{"formula": "SnVS4", "sg": "P2/m", "xc": "BEEF-vdW", "remark": "doubtful: it relaxed to a cell whose proportions differ from the given one's by over 8%", "V/N [Å³/atom]": 22.7}
{"formula": "Na3AuSe2", "sg": "R-3c, No. 167", "case": "in the Na3AuS2 lattice", "xc": "r²SCAN", "average nearest-neighbor distance [angstrom]": 2.629, "mean first-shell distance at the Se site [angstrom]": 2.404}
{"formula": "SnGe", "sg": "Cm, No. 8", "xc": "optB86b-vdW", "DOS within ~0.2 eV of EF [states/eV per atom]": 0.424, "Fermi-surface average of vF [10⁵ m/s]": 5.915}
{"formula": "Ti2Ni2InBi", "sg": "I-42d, No. 122", "xc": "HSE06", "D_calc [g/cm³]": 8.455, "average nearest-neighbor distance [angstrom]": 2.550, "a [angstrom]": 5.946, "length of lattice vector c [angstrom]": 11.93, "mean nearest-neighbour (NN) distance of bismuth for a coordination number of 4 [angstrom]": 2.577}
{"formula": "HfSnPtSe6", "sg": "R3, No. 146", "case": "-1.2% (0001) biaxial strain", "xc": "HSE06+D3(BJ)", "theoretical VBM–CBM gap [eV]": 1.28}
{"formula": "Hf2SnSSe5", "sg": "P3m1, No. 156", "case": "uniaxial strain ε = +1.6% along [11-20]", "xc": "r2SCAN+D3(BJ)", "theoretical VBM–CBM gap [eV]": 0.67}
{"formula": "TaNi2Si2", "sg": "I4/mmm, No. 139", "xc": "r²SCAN", "D_calc [g/cm³]": 9.302, "average nearest-neighbor distance [angstrom]": 2.338, "a [angstrom]": 3.576, "length of lattice vector c [angstrom]": 9.895, "average nearest-neighbor distance at the 16-coordinate Ta site [angstrom]": 2.914}
{"formula": "SrMgO2", "sg": "P4/mmm, No. 123", "xc": "GGA-PBEsol", "V/N [Å³/atom]": 13.8}
{"formula": "LaCuAl3", "sg": "I4mm, No. 107", "xc": "r²SCAN", "V/N [Å³/atom]": 19.6}
{"formula": "AgMgCuSe2", "sg": "P2/c, No. 13", "xc": "rev-vdW-DF2", "harmonic average of the effective mass of holes over crystal directions [m_e]": 0.592}
{"formula": "InGa4P4Sb", "sg": "Cm, No. 8", "xc": "GW (G0W0@r2SCAN)", "theoretical VBM–CBM gap [eV]": 1.62}
{"formula": "Au5Sn", "sg": "C2, No. 5", "xc": "r²SCAN", "V/N [Å³/atom]": 18.4, "experiment": "Au5Sn (R32): volume = 17.88 Å³/atom (diffraction)"}